Computed values

Ru-Ag-Cu compound Ru3AgCu4 (P2/m, No. 10) by r2SCAN => density of states within about 0.2 eV of the Fermi level 0.932 states/eV per atom
Ba3Al2O6 (barium aluminum oxide) (I4/mmm, No. 139) by PBE0 => calculated band gap 3.8 eV
V4ZnAlC2 (P-6m2), +2% uniaxial strain along [1-100] by r2SCAN => lattice constant a 2.939 Å, lattice constant c 12.96 Å, density 5.546 g/cm³, mean distance to the nearest neighbour 2.182 Å, shortest distance from Al to its first shell of neighbours 2.738 Å, longest distance from Al to its first shell of neighbours 2.939 Å
Ga2InN2Sb (P3m1, No. 156), in the InAl2N2Sb lattice by rev-vdW-DF2 => density of states within about 0.2 eV of the Fermi level 0.199 states/eV per atom
Na2HfF6 (sodium hafnium fluoride) (Immm, No. 71) by r2SCAN => volume 12 Å³ per atom
Ba2BiTaO6 (barium bismuth tantalum oxide) (Pmm2, No. 25), -3% uniaxial deformation along [010] by vdW-DF-C09 => calculated band gap 1.9 eV [observed: Ba2BiTaO6 (R-3): band gap 3.2 eV (film, 40 nm, optical absorption)]
Ta3PdAu2 (P4/mmm) by rVV10 => calculated band gap 0.0 eV
MnPtS2 (manganese platinum sulfide) (R-3m, No. 166), moments aligned ferromagnetically by mBEEF => calculated band gap 0.0 eV
CrRuCo4Al2 (R-3m) by r2SCAN => bulk modulus 212 GPa
MnS2 (manganese sulfide) (P63mc, No. 186), ↑↑ spin arrangement by r2SCAN+rVV10 => volume 18 Å³ per atom [observed: MnS2 (Pa-3): volume 18.76 Å³/atom (diffraction)]
TlCuSe (thallium copper selenide) (P63/mmc, No. 194) by WC (remark: doubtful: differences from other cells or methods may come from unequal k-meshes, smearings or other settings) => shear modulus (Hill average) 16.96 GPa, Young's modulus (Hill average) 45.50 GPa, elastic constant C11 90.09 GPa, elastic constant C12 62.78 GPa, elastic constant C13 29.43 GPa, elastic constant C33 48.73 GPa
Ti4FeCo3 (I4/mmm), I4/mmm order with 42% unlike pairs by BEEF-vdW => calculated band gap 0.0 eV
C12H12N2Te2 (P-1) by rVV10 => calculated smallest direct gap 1.087 eV
GeSc2S4 (Cccm, No. 66) by MS2 (remark: doubtful: it includes the strain energy of another functional's geometry) => energy relative to the I-4m2 order 14.38 meV/atom
InTlB2O6 (R-3, No. 148), (11-20) biaxial strain, ε = -1% by LDA => calculated band gap 1.7 eV
K2H4CoS2O10 (P-1, No. 2) by PET-OMat-S (machine-learned potential) => volume 12 Å³ per atom
Fe-Co-Pt compound Fe3Co4Pt3 (P3m1, No. 156) by HSEsol => calculated band gap 0.0 eV
CaB4O7 (Cmcm, No. 63) by r2SCAN => lattice constant a 11.04 Å, lattice constant b 6.921 Å, lattice constant c 5.212 Å, density 3.258 g/cm³, mean distance to the nearest neighbour 1.522 Å, shortest distance from B to its first shell of neighbours 1.412 Å
VMoO5 (vanadium molybdenum oxide) (P4/n, No. 85) by PBEsol+DMFT => calculated band gap 0.7 eV [observed: optical gap 0.9 eV (direct allowed extrapolation, lower of two edges, photoacoustic spectroscopy)]
Zn2TiO4 (zinc titanium oxide) (I4/mmm, No. 139) by r2SCAN => volume 11 Å³ per atom [observed: Zn2TiO4 (P4322): volume 10.81 Å³/atom (diffraction)]
Ag8In3Bi (R3m) by PBEsol => formation energy 0.0 eV per atom
Ag4Sn (C2/m), +2.4% biaxial strain in the (100) plane by PBEsol (remark: doubtful) => energy relative to the unstrained cell 5.348 meV/atom
Hg2Cd5S7 (mercury cadmium sulfide) (I-4m2, No. 119) by r2SCAN => mean electron effective mass 0.12 electron masses
Ba-Mg-Cd compound BaMg2Cd3 (P4/mmm, No. 123) by PBEsol => bulk modulus 37 GPa